TaNiBa2O6 (R-3m), element: Ni by PBEsol+U+V (U and V by linear response) -> largest magnetic moment on any atom calculated with PBEsol+U+V 1.74 μB
NbOCl2 (C2) by r2SCAN -> ΔHf -2.08 eV/atom; vs experimental value: formation enthalpy = -185 kcal/mol (298 K)
Cs3As7 (P2_1/m) by r2SCAN+rVV10 -> volume 37.6 Å^3/atom; vs experimental value: Cs3As7 (Pbca): volume = 36.98 Å³/atom (diffraction)
CdSiAs2 (C222) by r2SCAN+rVV10 -> volume 23.6 Å^3/atom
brookite TiO2 (Pbca) by r2SCANh -> volume 10.6 Å^3/atom; vs experimental value: volume = 10.72 Å³/atom (diffraction)
RuCuKF7 (C2/c) by a study of an altermagnet's splitting in HSE06 (with r2SCAN's k-mesh correction) (remark: from a coarse k-mesh) -> average altermagnetic splitting ⟨ΔE⟩ from HSE06 0.043 eV
ScYS2 (R-3m) by r2SCAN -> ΔHf -2.17 eV/atom
NbInO4 (Pnc2) by r2SCAN -> magnetization M 0.00 μB per atom